SrCa2MgAu4 intermetallic (R-3m, #166) was studied in DFT-PBEsol, where its volume equals 22.7 Å³/atom.

MgK2GeS4 (C2, #5) was studied in r2SCAN+D3(BJ), where its volume equals 25.6 Å³/atom.

Within PET-OMAD-S (machine-learned potential), Li4Rh2AlGa (P-4m2) is found to have a volume of 13.0 Å³/atom.

Within DFT-r2SCAN, Hf4ZnAlN2 (hafnium zinc aluminum nitride) (P-6m2, #187) is found to have a volume of 15.6 Å³/atom.

Within DFT-PBEsol, LaScNi2Sn2 intermetallic (P-3m1, #164) is found to have a volume of 20.3 Å³/atom.

Y2IrNi intermetallic (P2_1/m, #11) was studied in r2SCAN+rVV10, where its volume equals 20.6 Å³/atom.

Within DFT-r2SCAN, zirconium carbosulfide MAX phase (P6_3/mmc, #194) is found to have a volume of 15.5 Å³/atom. Experiment gives Zr2CS (P63/mmc) a volume of 15.12 Å³/atom (diffraction).

Within DFT-r2SCAN, cuprite cuprous oxide is found to have a volume of 12.8 Å³/atom. In the lab, it shows a volume of 12.96 Å³/atom (diffraction).

Within MACE-MPA-0 (machine-learned potential), Pd2Pt3Ni2 intermetallic (Fmm2, #42) is found to have a volume of 14.3 Å³/atom.

Zn3Sr3SiGe2 (R32, #155) was studied in PET-OMat-S (machine-learned potential), where its volume equals 25.0 Å³/atom.

Within DFT-PBEsol, Ti3Cu3S8 (titanium copper sulfide) (R-3m, #166) is found to have a volume of 17.1 Å³/atom.

ordered Cs0.25Rb0.25K0.5SrBi (I4mm, #107) was studied in PET-OMat-S (machine-learned potential), where its volume equals 48.7 Å³/atom.

Sb2ScAlO6 (R3m) was studied in DFT-r2SCAN, where its volume equals 13.0 Å³/atom.

K2H2SSe (P-1, #2) was studied in DFT-r2SCAN, where its volume equals 24.4 Å³/atom.

titanium difluoride (TiF2) (Fm-3m, #225) was studied in DFT-PBEsol, where its volume equals 11.0 Å³/atom. Measurements on TiF2 (Fm-3m) find a volume of 11.42 Å³/atom (diffraction).

Within DFT (LDA), Li2TaO3 (lithium tantalum oxide) (C2/m, #12) is found to have a volume of 9.2 Å³/atom.

Within DFT-r2SCAN, TiVO4 (titanium vanadium oxide) (I-4m2, #119) is found to have a volume of 11.1 Å³/atom.

Within SG4, VCoSrBaO6 (F-43m, #216) is found to have a volume of 11.1 Å³/atom.

Within PBEsol+U, VScLaAsO8 (I-4m2, #119) is found to have a volume of 13.4 Å³/atom.

Fe2GeSi (P4/mmm) was studied in PET-OMat-S (machine-learned potential), where its volume equals 11.2 Å³/atom.

Within MACE-MPA-0 (machine-learned potential), inverse Heusler CoMn2Ge (F-43m, #216) is found to have a volume of 11.9 Å³/atom.

Within PET-OMat-S (machine-learned potential), ordered Sr1.25Ca0.75Ni (P1, #1) is found to have a volume of 32.9 Å³/atom.

Co4Cu5 intermetallic (I4/mmm, #139) was studied in EAM (force field), where its volume equals 11.5 Å³/atom.

Within DFT-HSE06, CaPt3Ga2 (P6/mmm) is found to have a volume of 17.8 Å³/atom.